compound; symmetry; system; method; remark; result; experiment
1T-HfS2; P-3m1; sheet, 1 layer; HSE06 hybrid DFT; -; computed direct band gap 2.993 eV; -
nickel selenide (NiSe₂); Pa-3; substitutional B impurity at the Se site (BSe), site fraction 1/16; DFT (PBE); doubtful: it includes the strain energy of another functional's geometry; substitution energy E_sub 2.1 eV; -
(010) ordered Mg₀.₂₅Cd₀.₂₅Zn₀.₅O surface; Amm2; 3.9 Å thick; r2SCAN+rVV10; -; WF 5.8 eV; -
tantalum carbide (Ta₂C); -; (11-20) surface slab, thickness ~8 Å, Zr replacing the outermost Ta atoms; r2SCAN meta-GGA; -; electronic density of states near the Fermi level (within about 0.2 eV) 0.818 states/eV per atom; -
TiSn3S8; R-3m; neutral Sn vacancy, 24-atom cell, from the pure elements; PET-OMAD-S (machine-learned potential); -; E_f 2.2 eV; -
Ni2GeSi; P21; -; DFT (PBE); doubtful: it includes the strain energy of another functional's geometry; E_form -0.2 eV per atom; -
wurtzite GaP; P6₃mc; -; r2SCAN meta-GGA; -; volume per atom 20 A^3/atom; GaP (F-43m): volume 20.24 Å³/atom (diffraction)
Co3Pd2; C2/m; (001) surface, 12.3 Å film; DFT (PBEsol); -; "electronic density of states near the Fermi level (within about 0.2 eV) 1.098 states/eV per atom; spin polarisation of the electronic states near the Fermi level -75.07 %; max. atomic spin moment ms 1.934 μ_B"; -
ordered In₀.₄Ga₀.₂Al₀.₄As; Cm; -; MACE-MPA-0+D3(BJ) (machine-learned potential); -; E_form -0.3 eV per atom; -
(001) epsilon-FeSi-type NiSi surface; -; 6.7 Å thick; r2SCAN+rVV10; doubtful: it includes the strain energy of another functional's geometry; surface energy 1.2 J m-2; -
CrSBr; -; 2D form; rev-vdW-DF2; -; CBM depth below vacuum 5.4 eV; -
lanthanum antimonide (LaSb); -; (001) surface slab, thickness ~13 Å, Lu replacing the outermost La atoms; DFT (PBE); -; "average nearest-neighbor distance ⟨dNN⟩ 3.113 angstrom; thickness between the outermost atoms 9.818 angstrom; dNN between a substituted site and the rest of the film 2.979 angstrom"; -
titanium nickel oxide (Ti₃NiO₆); R3; substitutional N impurity at the O site (NO) (site 1 of 2), doped with 8.33% nitrogen; DFT (PBE); doubtful: the run may have ended in a false, metastable or unconverged electronic or spin state; "total spin moment ms of the cell 0.939 μ_B; max. atomic spin moment ms 1.135 μ_B"; -
HfZr2Si3N8; Pm; -; r2SCAN+D3(BJ); -; "ε∞ (isotropic average) 5.728; long-wavelength index of refraction (isotropic average) 2.393"; -
rutile MgF2; P42/mnm; neutral F vacancy, 24-atom cell, F-rich; SevenNet-l3i5 (machine-learned potential); -; E_f 7.5 eV; -
strontium hydride (SrH₂); Fm-3m; (111) facet, 10.2 Å thick; DFT (PBEsol); doubtful: it includes the strain energy of another functional's geometry; surface energy 0.4 J m-2; -
SiS₂; P2₁/c; 2D form, 2-layer slab; DFT-LDA; -; ionization energy 6.6 eV; -
(100) ordered Mg₀.₂₅Zn₀.₇₅O surface; Imm2; 3.5 Å thick; DFT (PBEsol); -; "average nearest-neighbor distance ⟨dNN⟩ 1.886 angstrom; film thickness t from the outermost nuclear positions 1.936 angstrom; closest atom–atom distance 1.849 angstrom"; -
ordered Ge₀.₉Si₀.₁; R3m; substitutional As impurity at the Ge site (AsGe) (site 4 of 9), site fraction 1/36; DFT (PBEsol); doubtful: it includes the strain energy of another functional's geometry; substitution energy E_sub 0.3 eV; -
(11-20) LiBSe₂ surface; P3m1; 5.3 Å thick; HSE06@PBE; -; computed direct band gap 2.227 eV; -
(11-20) hexagonal ZnTe surface; P6₃mc; 8.7 Å thick; HSEsol; -; CBM depth below vacuum 3.2 eV; ZnTe (cubic, F-43m): electron affinity 3.53 eV (298 K)
ordered Hf₀.₅Zr₀.₅GeO₄; I-4; substitutional Bi impurity at the Ge site (BiGe) (site 2 of 2), site fraction 1/4; DFT (PBEsol); doubtful: the moment doesn't fit the electron count, so bands are partly filled on this k-mesh; "total spin moment ms of the cell 0.866 μ_B; max. atomic spin moment ms 0.153 μ_B"; -
WSeTe; -; 2D form; DFT (PBEsol); -; average in-plane Young's modulus of the sheet 110.8 N/m; -
HfZrO4; P21/c; -; HSE06@PBE; -; computed direct band gap 5.591 eV; -